Computed values

hexagonal La2O2S in P-3m1, (11-20) surface, 10.2 Å film by PBE0@PBE => ionization energy 5.26 eV
CrTaO4 in Pmn21, (100) surface, 9.1 Å film by DFT-PBEsol => ionization energy 4.99 eV
monoclinic ordered W₀.₅Mo₀.₅Te₂ in Cm, two-dimensional (2D) nanosheet, 1-layer slab by r2SCAN+rVV10 => theoretical smallest direct gap 1.165 eV
MgSiO₃, slab cut parallel to the (100) plane, ca. 12 Å thick, in the ordered crystal's own setting, outermost O sites occupied by S by DFT-PBEsol => ionization energy 5.88 eV
orthorhombic ordered Cd₀.₅Zn₀.₅O in Pmn2₁ by DFT-PBEsol => lattice constant a 3.377 Å, lattice constant b 6.084 Å, lattice constant c 5.320 Å
InN in F-43m, (110) surface, 5.3 Å film by DFT-PBEsol => ionization energy 5.24 eV
hexagonal Hf₃Nb₂Al₃ in P6₃/mcm, Mo at the Nb position, 1 of 8 replaced by DFT-PBE => density of states within about 0.4 eV of the Fermi level 0.681 states/eV per atom
orthorhombic CaAg (100) in Cmcm, 8.2 Å thick film by DFT-PBE => density of states within about 0.2 eV of the Fermi level 0.630 states/eV per atom
4Hc-TaSe₂, two-dimensional (2D) nanosheet, 1-layer slab by DFT (LDA) => work function 5.63 eV; vs experiment: TaSe2 (P63/mmc): work function = 5.5 eV (film, 4 layers, in-situ ultraviolet photoemission)
tetragonal YMgBiSb in P4/nmm, neutral Mg vacancy, 32-atom supercell by DFT-PBE (remark: doubtful) => density of states within about 0.4 eV of the Fermi level 0.413 states/eV per atom
C49 HfSi2 in Cmcm, (001) surface, 5.5 Å film by DFT-PBEsol => surface energy 1.86 J/m²
rhombohedral AuInTe₂ (112̄0) in R3m, 9.3 Å thick film by BLYP => theoretical smallest direct gap 0.731 eV
tetragonal MoGeSi (110) in I4mm, 6.9 Å thick film by DFT-PBE => density of states within about 0.2 eV of the Fermi level 0.733 states/eV per atom
tetragonal FeTe in P4/nmm, two-dimensional (2D) nanosheet, 1-layer slab by PBE+D3(BJ) => magnetic moment 0.97 μB per atom
scheelite-type BaWO4 in I41/a, (001) surface, 6.5 Å film by HSE06@PBE => theoretical smallest direct gap 6.381 eV
MnP-type NiGe by DFT-PBEsol => lattice constant a 5.316 Å, lattice constant b 3.437 Å, lattice constant c 5.731 Å, density 8.329 g/cm³, mean distance to the nearest neighbour 2.322 Å, shortest distance between two atoms 2.322 Å; vs experiment: a = 5.4, b = 3.45, c = 5.85 Å (powder, X-ray diffraction, on the paper's own axes)
hexagonal Mg₄PBr₅ (101̄0) in P6̄2m, 13.6 Å thick film by revPBE+D3(BJ) => electron affinity 3.36 eV
rhombohedral ScGeSbTe₄ in R3m, two-dimensional (2D) nanosheet, 1-layer slab by r2SCAN+rVV10 (remark: doubtful) => ionization energy 5.03 eV
wurtzite CdS (101̄0) in P6₃mc, 14.6 Å thick film by HSE06@PBE => ionization energy 6.61 eV; vs experiment: CdS (P63mc): ionisation energy = 7.21 eV
hexagonal AgZn₂ in P6₃/mmc by DFT (LDA) (remark: doubtful: the k-mesh, or the interpolation on it, may be too coarse) => density of states within about 0.4 eV of the Fermi level 0.210 states/eV per atom
rhombohedral MnSbS₃ in R3̄, neutral antisite S on the Sb sublattice, 30-atom supercell by r2SCAN+rVV10 (remark: doubtful) => net spin moment of the cell 0.250 μB, largest spin moment on one atom 3.217 μB
In, slab cut parallel to the (101̄1) plane, ca. 12 Å thick, outermost indium exchanged for antimony by r2SCAN+rVV10 => density of states within about 0.2 eV of the Fermi level 0.444 states/eV per atom
orthorhombic Ta₂O₅ (010) in Cmmm, 13.0 Å thick film by DFT-r2SCAN => theoretical band gap 1.38 eV; vs experiment: bulk Ta2O5 (phase not stated): band gap = 4.0 eV (approximate)
hexagonal WN (101̄0) in P6₃mc, 10.1 Å thick film by rSCAN => density of states within about 0.4 eV of the Fermi level 0.582 states/eV per atom
claudetite (As2O3) in P21/c, sheet, 2 layers by PBE+D3(BJ) => cleavage energy 0.31 J/m²
tetragonal Cs₂AgBiI₄Br₂ in I4/mmm by DFT-PBE (remark: doubtful: it includes the strain energy of another functional's geometry) => formation energy -1.06 eV per atom
FeCoPt in Imm2 by SevenNet-0 (machine-learned potential) => volume 12.9 Å³ per atom
WSSe in Pm by PBE+D3(BJ) => mean spacing of the layers 6.247 Å
monoclinic Co₂PtPdSi₄ in Pm, Au at the Co position (next to 2 Co, 2 Pt and 6 Si), 1 of 8 replaced by DFT-r2SCAN => density of states within about 0.4 eV of the Fermi level 0.242 states/eV per atom
cubic CsKMnH₆ in F4̄3m, Cr at the Mn position, 1 of 4 replaced by DFT (LDA) => theoretical widest gap near the Fermi level 1.871 eV, theoretical gap between filled and empty levels 0.000 eV
Cu3AgCl4 in P-43m by revPBE => electron effective mass 0.29 electron masses
orthorhombic PdNiSi₂ in Pmc2₁ by DFT-r2SCAN => volume 13.3 Å³ per atom